CsAgC2 in P4/mmm, no. 123 by SevenNet-l3i5 (machine-learned potential) (remark: without LO-TO splitting) -> top optical phonon 2012 cm⁻¹ [experimental value: CsAgC2 (P42/mmc): highest zone-centre phonon = 1965 cm⁻¹ (powder, Raman)]
GaAl4BAs6 in Cm, no. 8 by PET-MAD-S 1.6 (machine-learned potential) (remark: without LO-TO splitting) -> top optical phonon 568 cm⁻¹
Sn2Si3Ge5 in R3m by PET-OMAD-S (machine-learned potential) -> shear modulus (Hill average) 30.45 GPa, Young's modulus (Hill average) 78.45 GPa, elastic constant C11 106.8 GPa, elastic constant C12 40.80 GPa, elastic constant C13 35.36 GPa, elastic constant C33 119.2 GPa
Sc3Ru2Ir in P4/mmm, on the lattice of Sc3Ru2Ni by DFT (r2SCAN) -> mean distance to the nearest neighbour 2.745 Å, mean distance from the Ir site to its 14 nearest neighbours 2.948 Å
In2IClBr4 in P1, no. 1 by rev-vdW-DF2 -> energy of formation -1.11 eV per atom
Ga2PSb in R3m, no. 160, +2.4% biaxial strain in the (0001) plane by DFT (r2SCAN) -> lattice constant a 4.200 Å, lattice constant c 39.81 Å, density 4.787 g/cm³, mean distance to the nearest neighbour 2.473 Å, shortest distance from Sb to its first shell of neighbours 2.604 Å, longest distance from Sb to its first shell of neighbours 2.658 Å
CdHgZn5S7 in R3m, no. 160 by MACE-MPA-0+D3(BJ) (machine-learned potential) -> volume 21.1 Å³ per atom
Ca2NH in P-3m1, no. 164 by DFT (LDA) -> volume 15.2 Å³ per atom [experimental value: Ca2NH (Fd-3m): volume = 16.28 Å³/atom (293 K, diffraction)]
NaYSSe in R3m, no. 160 by DFT (r2SCAN) -> volume 24.0 Å³ per atom
Cu3SbS4 in P-43m, no. 215 by PET-OMAD-S (machine-learned potential) -> bulk modulus 77 GPa
Sn4GeSi3 in R3m, no. 160 by HISS -> bulk modulus 62 GPa
TiRu2Pt2Al3 in P4mm, no. 99 by MACE-MPA-0 (machine-learned potential) -> energy of formation -0.87 eV per atom
GeO2 in P21/c, no. 14, on the lattice of TiO2 by QSGW -> computed smallest direct gap 4.293 eV [experimental value: unstrained GeO2 (rutile, P42/mnm): band gap = 4.68 eV]
Al7P5As2 in R3m, no. 160 by AK13 -> mean electron mass 0.43 electron masses
HfZrMoRh in P4mm, no. 99, at 6 GPa by hybrid DFT (HSE06) -> lowest optical phonon at the zone centre (negative if imaginary) 91.30 cm⁻¹
AuGeSeS2 in C2/m, no. 12 by optB88-vdW -> volume 24.1 Å³ per atom